1. graphite (C) in P6_3/mmc, hexagonal, atomically thin sheet, 3L: r2SCAN+rVV10 (remark: doubtful) work function φ 4.38 eV [measured: C (graphene monolayer, P63/mmc): work function 4.4 eV (monolayer, UPS)]